crystal; symmetry; system; theory; remark; result; experiment
ordered Sn0.25Ge0.75S; Pmmm; -; MS2; -; mean density of states in a window of roughly ±0.2 eV centred on EF 0.028 states/eV per atom; -
CdLi2SiTe4; I-42m; -; hybrid DFT (HSE06); -; calculated Eg 2.09 eV; -
Al5As4Sb; I-4; +0.75% uniaxial strain along [001]; hybrid DFT (HSE06); -; calculated Eg 1.96 eV; -
perovskite CdTiO3; Pnma; -; GW (G0W0 from PBE); -; "calculated direct band gap 3.668 eV; median optical transition energy 6.895 eV"; band gap 2.8 eV (powder, diffuse reflectance)
Ta4ZrC4; I4/m; -; DFT (r2SCAN); -; "density 12.57 g/cc; mean nearest-neighbour (NN) spacing 2.140 Å; cell length a 7.170 Å; lattice constant c 4.436 Å; ⟨dNN⟩ (Ta site, 5-fold coordination) 2.215 Å"; -
ordered Mg0.5Zn1.5La; P4/mmm; -; hybrid DFT (HSE06); -; calculated Eg 0.00 eV; -
C14H24N2NiO15P4; C2/c; under biaxial strain of -2% in the (001) plane; N12-SX; -; magnetic moment 0.03 Bohr magnetons per atom; -
Ga7NP6; I-4m2; -; DFT (r2SCAN); -; calculated Eg 1.24 eV; -
Pd2AuTe6; P-31m; under biaxial strain of +1.2% in the (0001) plane; PET-OMAD-S (machine-learned potential); -; "strain energy Es 2.122 meV atom⁻¹; mean in-plane normal stress in the tension-positive convention 1.154 GPa"; -
Ba2TiSnO6; Fm-3m; under biaxial strain of -2.25% in the (001) plane; AM05; -; "strain energy Es 14.81 meV atom⁻¹; mean in-plane normal stress in the tension-positive convention -8.254 GPa"; -
MgBi2O6; P-31m; -; hybrid DFT (HSE06); -; bulk modulus B 109 GPa; -
BaAgLiSe2; Cmme; -; DFT-PBEsol; -; calculated Eg 1.41 eV; -
CdGa4P4Se; R3m; -; DFT (r2SCAN); -; "density 4.560 g/cc; mean nearest-neighbour (NN) spacing 2.391 Å; cell length a 3.905 Å; lattice constant c 49.15 Å; ⟨dNN⟩ (Ga site, 4-fold coordination) 2.379 Å"; -
TlYbO2; R-3m; -; DFT-PBEsol; -; lowest q = 0 optical phonon frequency ν_opt (minus sign if imaginary) 25.90 cm^-1; -
Ga2AlPAs2; Imm2; -3% biaxial strain in the (010) plane; DFT (LDA); -; "strain energy Es 20.79 meV atom⁻¹; mean in-plane normal stress in the tension-positive convention -5.226 GPa"; -
TiRh; P4/mmm; under biaxial strain of +2% in the (001) plane; DFT (r2SCAN); -; "cell length a 3.000 Å; lattice constant c 3.312 Å; density 8.401 g/cc; mean nearest-neighbour (NN) spacing 2.691 Å; shortest center-to-vertex distance in the Ti coordination polyhedron 2.691 Å; longest Ti–neighbour distance in the first coordination sphere 3.000 Å"; "unstrained TiRh (P4/mmm): a = 2.988, c = 3.35 Å (diffraction); unstrained TiRh (phase not stated): density 8.31 g/cm³"
Ga2BPAs2; Imm2; under biaxial strain of +2% in the (001) plane; r2SCAN+D3(BJ); -; calculated Eg 0.54 eV; -
AgGaS2; R-3m; -; WC; -; calculated direct band gap 1.095 eV; AgGaS2 (chalcopyrite, I-42d): band gap 2.7 eV (298 K)
CdHg2SSe2; Imm2; -; LAK; doubtful: the gap is so narrow that the bands may be inverted; electron effective mass 0.03 m_e; -
BaMoSe4; I41/a; -; GW (G0W0 from HSE06); -; calculated direct band gap 1.942 eV; -
gamma′-Co4N; -; ε_[001] = +1%, uniaxial; MS-PBEl; -; magnetic moment 1.28 Bohr magnetons per atom; -
HfNiSiAs; P4/nmm; -; MACE-MPA-0 (machine-learned potential); -; bulk modulus B 136 GPa; -
Ga8TeSe4S3; P3m1; at 2 GPa; HSE06+D3; -; dilatation ΔV/V -6.758 %; -
Ru2Ir9Co; P4/mmm; -0.5% biaxial strain in the (100) plane; PBEsol+DMFT; -; "maximum long-time d-shell magnetic moment in the paramagnetic phase 0.344 Bohr magnetons; largest instantaneous d-shell magnetic moment 1.559 Bohr magnetons; quasiparticle mass enhancement 1.131"; -
Nb2W5; R-3m; (11-20) plane strained biaxially by +2%, remaining dimensions unchanged; DFT-PBEsol; -; "mean density of states in a window of roughly ±0.2 eV centred on EF 0.420 states/eV per atom; strain energy Es 23.70 meV atom⁻¹; mean in-plane normal stress in the tension-positive convention 11.61 GPa"; -
ordered In0.6Ga0.4As; P4/mmm; -; SCAN+rVV10; doubtful: it includes the strain energy of another functional's geometry; ΔHf 0.08 eV per atom; -
N; Immm; at 4.5 GPa; TASK; -; "photon energy at which the absorption coefficient reaches 10 μm⁻¹ 8.689 eV; R at 589 nm 3.837 %; index of refraction n for 589 nm light 1.487; imaginary refractive index (589 nm) 0.000; index of refraction n for 193 nm light 1.628; imaginary refractive index (193 nm) 0.000"; N2 (solid) at ambient pressure: refractive index 1.22 (at 488 nm, 60 K)
ZnIn2Se4; R3m; -; r2SCAN0; -; calculated direct band gap 1.566 eV; ZnIn2Se4 (phase not stated): smallest direct gap 2.0 eV
Ni7Mg; Fm-3m; under biaxial strain of -0.5% in the (001) plane; DFT-PBEsol; -; "strain energy Es 0.405 meV atom⁻¹; mean in-plane normal stress in the tension-positive convention -1.131 GPa"; -
Ga2Al3N5; Imm2; +2.25% shear strain between [001] and [100]; DFT (r2SCAN); -; "strain energy Es 3.092 meV atom⁻¹; stress in shear 4.065 GPa"; -
CrRh12Zn3; P4/mmm; -; hybrid DFT (HSE06); -; "mean density of states in a window of roughly ±0.4 eV centred on EF 0.672 states/eV per atom; DOS spin polarization near EF 10.66 %; largest atomic spin magnetic moment 2.995 Bohr magnetons"; -
ordered Mg0.5Zn0.5S0.5Se0.5; Pm; under biaxial strain of +1.6% in the (001) plane; GW (G0W0 from r2SCAN); -; calculated direct band gap 3.626 eV; -